Task: estimate the r²SCAN+D3(BJ) result for rubidium tellurate in I4/mmm.
Answer: calculated bandgap energy 1.91 eV

Q: What does rMS-RPBEl give for SrCaPt₃Zn in R3m?
A: The calculated bandgap energy is 0.00 eV.

Task: estimate the hybrid DFT (HSE06) result for Pb₂Sn₂SeS₂Te in Cm.
Answer: calculated bandgap energy 0.55 eV

Task: estimate the hybrid DFT (HSE06) result for tin triphosphide in Pmm2 (using the SnAs₃ cell parameters).
Answer: calculated bandgap energy 0.00 eV

Q: What does hybrid DFT (HSE06) give for BaCa2F6 in Immm (on the lattice of BaPb2F6)?
A: The calculated bandgap energy is 8.19 eV.

Task: estimate the DD-PBE0 result for CsMg₄PAs₂ in P4/mmm (+1% (100) biaxial strain).
Answer: calculated bandgap energy 2.19 eV

Q: What does r²SCAN0+SOC give for ScIn2AuO6 in P-1?
A: The calculated bandgap energy is 4.55 eV.

Task: estimate the GW (G0W0 from HSE06) result for SrScF₅ in P-1 (using the SrAuF₅ cell parameters).
Answer: calculated bandgap energy 8.81 eV

Measurements on HgTe (F-43m) find a band gap of 0.0 eV (zincblende, 298 K, zero-gap, direct).
Q: What does MGGAC give for HgTe in F-43m?
A: The calculated bandgap energy is 0.44 eV.

Experimentally, V (Im-3m) has a band gap of 0 eV (a metal, no gap).
Q: What does BEEF-vdW give for vanadium metal in Pm-3n?
A: The calculated bandgap energy is 0.00 eV.

Task: estimate the hybrid DFT (HSE06) result for BeAg₂SnSe₄ in I-4.
Answer: calculated bandgap energy 1.44 eV

Task: estimate the r²SCAN+rVV10 result for PbTa2O6 in P4/mmm (+0.75% uniaxial strain along [001]).
Answer: calculated bandgap energy 2.55 eV

Q: What does DFT (r2SCAN) give for Sc2GaAlN4 in P4/mmm (-1.2% biaxial strain in the (001) plane)?
A: The calculated bandgap energy is 0.74 eV.

Q: What does HISS+SOC give for BaCaSn₂Te₄ in P2/m?
A: The calculated bandgap energy is 1.49 eV.

Q: What does DFT-PBEsol give for La₆Al₂CO in Fm-3m?
A: The calculated bandgap energy is 0.00 eV.

Q: What does HSEsol give for Ba₃Zn₃SbAs₂H₃ in R3?
A: The calculated bandgap energy is 1.76 eV.